Simulation summary

## trigonal In1 Ni1 Sb1 Zn1 (P3m1)
GGA-PBE results
cell volume per atom: 20 Å³/atom

## monoclinic Al1 As1 Ga1 P1 (Pm), -4.5% strain along [010], no Poisson relaxation
GGA-PBE results
CBM effective mass: 0.30 m_0

## rhombohedral C2 Nb1 Ta1 (R-3m)
PW91 results
near-Fermi-level density of states (DOS, window half-width ≈ 0.2 eV): 0.337 states/eV per atom
avg. Fermi velocity v_F: 7.465 10⁵ m/s

## half-Heusler TiNiGe (F-43m)
DFT-LDA results
lowest ω_opt(Γ) (< 0 if imaginary): 255.3 cm⁻¹

## hexagonal Fe1 La3 O9 W1 (P6_3)
PBE+U results
magnetic moment per atom: 0.0 μB/atom

## tetragonal Ca1 Ni2 P2 (I4/mmm), uniaxially strained by +1.2% along [001]
GGA-PBEsol results
average transverse strain: -0.339 %

## tetragonal Se1 Te1 Zn2 (P-4m2), +2% strain along [110], no Poisson relaxation
HSE06@PBE results
theoretical direct band gap: 1.600 eV
observed: unstrained ZnSe0.5Te0.5 (alloy, F-43m): band gap 2.3 eV

## tetragonal Cu5 Pt1 (P4/mmm)
GGA-PBEsol results
cell volume per atom: 12 Å³/atom

## TiTaWMo (Cmm2), +0.8% biaxial strain in the (010) plane
EAM (force field) results
strain energy: 2.335 meV/atom
avg. in-plane stress (+ = tension): 2.777 GPa

## FeCoPtNi (Pmmm), +1% uniaxial strain along [010]
GGA-PBE results
near-Fermi-level density of states (DOS, window half-width ≈ 0.2 eV): 0.677 states/eV per atom
spin polarization near E_F: -40.76 %
maximum local spin moment: 2.893 Bohr magnetons

## trigonal Ag2 Cu1 Sn1 (P3m1), under 2.5 GPa pressure
GGA-PBE results
cell volume per atom: 18 Å³/atom

## rhombohedral Sc2Se3 (scandium sesquiselenide) (R-3m)
DFT-LDA results
cell volume per atom: 23 Å³/atom

## MgHgSe2 (R3m), at 4.5 GPa
GGA-PBEsol results
CBM effective mass: 0.05 m_0

## trigonal Mo2 S1 Se2 Te1 (P3m1), (0001)-plane biaxial strain: +1.5%, cell clamped out of plane
PBE0@PBE results
theoretical bandgap: 1.5 eV

## ScCu2AlO4 (P312)
GGA-PBEsol results
theoretical density: 4.860 g/cm^3
avg. NN distance r_NN: 1.878 angstrom
a-axis lattice constant: 5.250 angstrom
c-axis lattice parameter: 11.29 angstrom
average distance from the Al site to its 6 nearest neighbors: 1.932 angstrom

## CaHfPd4P4 (C2/m)
r²SCAN results
theoretical bandgap: 0.0 eV

## rhombohedral Pb2 Se1 Te1 (R-3m), (0001)-plane biaxial strain: +2%, cell clamped out of plane
GFN1-xTB (tight binding) results
remark: without LO-TO splitting
highest optical phonon frequency at Γ: 160 cm⁻¹

## orthorhombic Co1 Mn2 Ni1 (Pmmm)
rVV10 results
near-Fermi-level density of states (DOS, window half-width ≈ 0.4 eV): 1.307 states/eV per atom
spin polarization near E_F: -0.87 %
maximum local spin moment: 2.326 Bohr magnetons

## monoclinic Au2 Ni3 Sn2 (Cm), -2.4% strain along [010], no Poisson relaxation
GGA-PBE results
near-Fermi-level density of states (DOS, window half-width ≈ 0.2 eV): 0.633 states/eV per atom
strain energy: 5.086 meV/atom
uniaxial tensile stress (negative in compression): -3.971 GPa

## In8As5Sb3 (Pm)
GGA-PBE results
minimum first-shell distance around In: 2.663 angstrom
distance from indium to the furthest atom in its first coordination sphere: 2.878 angstrom

## trigonal Ge1 Nb2 (P-3m1)
PET-OMat-S (machine-learned potential) results
heat of formation: 0.0 eV atom⁻¹

## cubic potassium hexabromotellurate(IV) (Fm-3m)
GGA-PBE results
cell volume per atom: 37 Å³/atom
observed: volume 34.47 Å³/atom (diffraction)

## tetragonal H5 Ti4 (P-42m), -1.5% (001) biaxial strain
SCAN results
near-Fermi-level density of states (DOS, window half-width ≈ 0.2 eV): 0.541 states/eV per atom

## cinnabar-type cadmium(II) telluride (P3_121)
PBE+D3(BJ) results
cell volume per atom: 30 Å³/atom
observed: CdTe (F-43m): volume 34.01 Å³/atom (diffraction)

## orthorhombic N5 Ti4 Zr1 (Immm)
GGA-PBE results
theoretical density: 5.776 g/cm^3
avg. NN distance r_NN: 2.132 angstrom
a-axis lattice constant: 3.055 angstrom
unit-cell edge length b: 4.336 angstrom
c-axis lattice parameter: 15.31 angstrom
average distance from the Ti site to its 6 nearest neighbors: 2.154 angstrom

## Ga3Al3AsP5 (P1), +3% shear strain between [100] and [001]
PET-OMat-S (machine-learned potential) results
strain energy: 3.518 meV/atom
shear stress: 1.772 GPa

## CaCu5-type LaCo5 (P6/mmm), +1% (0001) biaxial strain
SevenNet-l3i5 (machine-learned potential) results
strain energy: 1.424 meV/atom
avg. in-plane stress (+ = tension): 1.548 GPa

## hexagonal Ag5 Cd5 Sr2 (P-6m2)
GGA-PBE results
remark: doubtful
near-Fermi-level density of states (DOS, window half-width ≈ 0.4 eV): 0.485 states/eV per atom

## orthorhombic Mo1 O9 W2 (Cmmm), +2.25% shear deformation between [100] and [010]
GGA-PBE results
theoretical direct band gap: 0.554 eV

## tetragonal Al2 Co1 Ru1 (I4/mmm)
GGA-PBEsol results
cell volume per atom: 12 Å³/atom

## monoclinic Ge2 Li1 Na1 (C2)
GGA-PBE results
d_avg (Ge site to first-shell neighbours): 2.566 angstrom

## cubic Cu1 Ga4 (Im-3m)
PET-OMat-S (machine-learned potential) results
VRH Poisson's ratio: 0.351
longitudinal wave velocity of the polycrystalline aggregate: 3.777 km s⁻¹
shear sound speed (polycrystalline): 1.811 km s⁻¹
elastic-constant Debye temperature T_D: 227.7 K